Simulation summary

| Formula | Space group | Case | measured | Theory | Remark | Mean atomic volume [Å³/atom] |
|---|---|---|---|---|---|---|
| Nb<sub>2</sub>MoAl | Fm-3m | - | - | DFT-PBEsol | - | 16.4 |
| NbCrF<sub>6</sub> | P4/mmm | - | NbCrF6 (I4/mmm): volume 16.22 Å³/atom (293 K, diffraction) | DFT-PBEsol | doubtful | 16.1 |
| Pb3Cd2S5 | I4/mmm | - | - | DFT (r2SCAN) | - | 24.3 |
| Mg<sub>2</sub>HgZnSe<sub>3</sub>S | Cm | under 4.5 GPa | - | DFT (r2SCAN) | - | 23.4 |
| C<sub>8</sub>H<sub>32</sub>N<sub>4</sub>O<sub>16</sub>P<sub>4</sub> | I-4 | under 2 GPa | - | rVV10 | - | 8.2 |
| ordered Al<sub>1.5</sub>Ga<sub>0.5</sub>Se<sub>3</sub> | Cm | biaxial ε<sub>∥</sub> = +3%, (001) plane | - | DFT (r2SCAN) | - | 29.2 |
| Sn<sub>4</sub>Ge<sub>2</sub>S<sub>3</sub>Te<sub>3</sub> | P2/m | under 6 GPa | - | DFT-PBEsol | - | 23.8 |
| SnIBr<sub>2</sub> | C2/m | biaxial ε<sub>∥</sub> = -3%, (001) plane | - | MACE-MPA-0+D3(BJ) (machine-learned potential) | - | 40.8 |